DFT results

1. AlSb in F-43m, +2.4% biaxial strain in the (111) plane: RPBE calculated smallest direct gap 1.125 eV [expt.: unstrained AlSb (F-43m): smallest direct gap = 2.21 eV (298 K)]
2. MgGeO3 ilmenite: rigid-ion Morse (force field) volume 10 Å³/atom [expt.: volume = 9.67 Å³/atom (diffraction)]
3. Pb5S3Te2 in I4/mmm, #139, +1.5% isotropic strain within the (110) plane: LAK volume 33 Å³/atom
4. Sn2Pt2S7Se in Cm, #8: PBE calculated smallest direct gap 1.083 eV
5. Rb3KCr2F12 (rubidium potassium chromium fluoride) in P-4m2, #115: PBE+U magnetic moment 0.2 μB/atom
6. NaP in P4/mmm: PBEsol density 2.636 g/cm³, mean distance to the nearest neighbour 2.781 Å, lattice constant a 2.781 Å, lattice constant c 4.396 Å, mean distance from the P site to its 12 nearest neighbours 2.893 Å
7. LuV4Co3O12 (lutetium vanadium cobalt oxide) in C2/m, #12: PBE+U formation energy -2.3 eV/atom
8. Sr2RuSnO6 in I4/m: RPBE magnetic moment 0.2 μB/atom
9. SnS2 (tin sulfide), 2D sheet: LAK calculated smallest direct gap 2.537 eV
10. CuInSTe in I212121, +1.2% shear strain between [100] and [010]: PBE energy relative to the unstrained cell 0.365 meV/atom, shear stress 0.371 GPa
11. HfZrO4 (hafnium zirconium oxide) in Pmmn, #59: r²SCAN calculated smallest direct gap 4.665 eV
12. ScYAl2O6 (scandium yttrium aluminum oxide) in P-3m1, #164, -3% biaxial strain in (0001), no Poisson relaxation: PET-OMat-S (machine-learned potential) energy relative to the unstrained cell 27.16 meV/atom, mean in-plane stress, positive in tension -13.72 GPa
13. Al-Cu compound AlCu in P-6m2, #187, +1.6% isotropic strain within the (0001) plane: SevenNet-l3i5 (machine-learned potential) energy relative to the unstrained cell 3.083 meV/atom, mean in-plane stress, positive in tension 2.189 GPa
14. Ag-Cu-In compound Ag2CuIn in Pmm2, #25: PBE density 9.324 g/cm³, mean distance to the nearest neighbour 2.866 Å, lattice constant a 4.675 Å, lattice constant b 5.944 Å, lattice constant c 5.052 Å, mean distance from the In site to its 12 nearest neighbours 2.924 Å
15. NaSb in P4/mmm: PBEsol mean Fermi velocity 10.78 10⁵ m/s
16. NiPdGeSi in Pm, #6, -1% isotropic strain within the (100) plane: PBEsol density of states within about 0.2 eV of the Fermi level 0.256 states/eV per atom, energy relative to the unstrained cell 2.216 meV/atom, mean in-plane stress, positive in tension -2.332 GPa
17. LiTaO3 (lithium tantalum oxide) in P4/mbm, #127: LDA (remark: doubtful: it includes the strain energy of another functional's geometry) energy relative to the R3c structure 96.76 meV/atom
18. MgZnGe4O10 in Amm2, #38: PBE volume 11 Å³/atom
19. Pt3Pd5Ge8 in Pm, +0.5% biaxial strain in the (100) plane: PBE density of states within about 0.4 eV of the Fermi level 0.314 states/eV per atom, energy relative to the unstrained cell 0.372 meV/atom, mean in-plane stress, positive in tension 0.805 GPa
20. Cd2SSe in P4/mmm, #123: SevenNet-l3i5 (machine-learned potential) shear modulus (Hill average) 28.19 GPa, Young's modulus (Hill average) 74.21 GPa, elastic constant C11 104.4 GPa, elastic constant C12 49.06 GPa, elastic constant C13 48.12 GPa, elastic constant C33 107.0 GPa
21. Fe2Co4GePb in P4/mmm: PBE magnetic moment 1.2 μB/atom
22. GaAlPSb in Pmm2, #25: rev-vdW-DF2 transverse speed of sound in a polycrystal 2.955 km/s, elastic Debye temperature 335.0 K
23. Ti-Ta-W-Mo compound TiTaW2Mo4 in P4/mmm, #123: PET-OMAD-S (machine-learned potential) volume 16 Å³/atom
24. ZB GaAs, +0.75% isotropic strain within the (001) plane: PBE volume 24 Å³/atom [expt.: unstrained GaAs (F-43m): volume = 22.59 Å³/atom (diffraction)]